LDA predicts that AlPt7 (No. 225) (at 4 GPa) has a volume of 14.4 Å³/atom.

r²SCAN gives Pd4CuAgSn2 (P4/nmm) a volume of 16.1 Å³/atom.

N12 gives N3Sr3V (No. 63) a volume of 18.3 Å³/atom.

PBEsol gives manganic oxide (Mn2O3) (No. 148) (-2% biaxial strain in the (0001) plane) a volume of 9.4 Å³/atom. Measurements on unstrained Mn2O3 (R-3) find a volume of 9.87 Å³/atom (diffraction).

PBEsol predicts that Mo4W3 (No. 139) has a volume of 15.5 Å³/atom.

SevenNet-0 (machine-learned potential) predicts that wolframite-type zinc tungsten oxide (+1% uniaxial strain along [001]) has a volume of 11.6 Å³/atom. As measured, unstrained ZnWO4 (P2/c) has a volume of 11.07 Å³/atom (293 K, diffraction).

rVV10 gives C26H8Br2F14N2O4 (No. 2) (at 1 GPa) a volume of 10.6 Å³/atom. In the lab, C26H8Br2F14N2O4 (P-1) at ambient pressure shows a volume of 11.57 Å³/atom (100 K, diffraction).

r²SCAN predicts that CaGe4O9 (No. 5) (+0.5% biaxial strain in the (010) plane) has a volume of 12.2 Å³/atom.

SevenNet-l3i5 (machine-learned potential) gives BaGaO6Ti2 (No. 8) a volume of 11.9 Å³/atom.

PBEsol predicts that NbScTa (No. 156) has a volume of 18.8 Å³/atom.

PET-OMAD-S (machine-learned potential) gives In4NSb3 (No. 121) a volume of 28.4 Å³/atom.

r²SCAN gives CdPb3Sn2Te6 (No. 12) (at 1 GPa) a volume of 32.2 Å³/atom.